First-principles data

At the r²SCAN+D3(BJ) level, Ba2CaZn3O3S3 (R3, No. 146) (-1.5% isotropic strain within the (0001) plane) shows an average electronic part of the relative permittivity of 4.609, a long-wavelength refractive index n_∞ averaged over polarisation directions of 2.147 and a linear birefringence (e-ray index minus o-ray index) of -0.192. At the DFT-LDA level, Hf2N2Se (P63/mmc, No. 194) shows a minimum optical phonon frequency ω_min at the Γ point (imaginary modes negative) of 55.54 cm-1. At the r2SCAN meta-GGA level, SnNb2O6 (C2/c, No. 15) (-3.6% axial strain in the [100] direction) (remark: without LO-TO splitting) shows a highest phonon wavenumber at q = 0 (without LO–TO splitting) of 893 cm-1. According to PET-OMat-S (machine-learned potential), NiAu2Zn (P4mm) has an atomic volume of 15.1 Å3/atom. According to r²SCAN+D3(BJ), Cs3PS3 (R3m, No. 160) (+1.5% axial strain in the [1-100] direction) has an average electronic part of the relative permittivity of 3.659 and a long-wavelength refractive index n_∞ averaged over polarisation directions of 1.913. According to r2SCAN meta-GGA, CdMnSe2 (Pmm2, No. 25) (remark: not the ground state) has a minimum optical phonon frequency ω_min at the Γ point (imaginary modes negative) of 31.51 cm-1. At the HSE06 hybrid DFT level, Nb3TiCN2 (Immm, No. 71) shows a ΔH_f of -1.05 eV per atom. Measurements on FePd (P4/mmm) find an ordered moment of 2.9 μB (for Fe, neutron diffraction). At the DFT (PBEsol) level, FePd (Fddd, No. 70) shows a N(E) within ~0.4 eV of E_F of 0.984 states/eV per atom, a spin polarisation in the vicinity of the Fermi level of -69.58 %, an ω_max(Γ) of the simulation cell of 234.9 cm-1 and a largest local magnetic moment (spin contribution) of 2.942 Bohr magnetons. At the r²SCAN+rVV10 level, Si2Te (Cmcm, No. 63) (under 8 GPa pressure) shows a N(E) within ~0.2 eV of E_F of 0.209 states/eV per atom. At the r2SCAN meta-GGA level, Ti6Nb3NiPd2 (Cmmm, No. 65) shows a N(E) within ~0.4 eV of E_F of 0.991 states/eV per atom. At the r2SCAN meta-GGA level, AuGeAs2 (C2/m, No. 12) shows an atomic volume of 20.2 Å3/atom. As measured, unstrained W (Im-3m) has a volume of 15.85 Å³/atom (298 K, diffraction). At the GFN1-xTB (tight binding) level, W (+0.75% axial strain in the [110] direction) shows an atomic volume of 17.1 Å3/atom. At the SG4 level, Sr2AgGa (P4/mmm) shows a minimum optical phonon frequency ω_min at the Γ point (imaginary modes negative) of 67.65 cm-1. According to MS1, CoInSb (F-43m, No. 216) has an atomic volume of 19.2 Å3/atom. At the AM05 level, Sn2PbSiO8 (C2/m, No. 12) shows an atomic volume of 11.4 Å3/atom. Measurements on BP (F-43m) find a smallest direct gap of 4.25 eV (film, photo- and electroreflectance). At the rSCAN level, wurtzite BP (P63mc, No. 186) (-0.8% axial strain in the [0001] direction) shows a calculated direct band gap of 2.860 eV.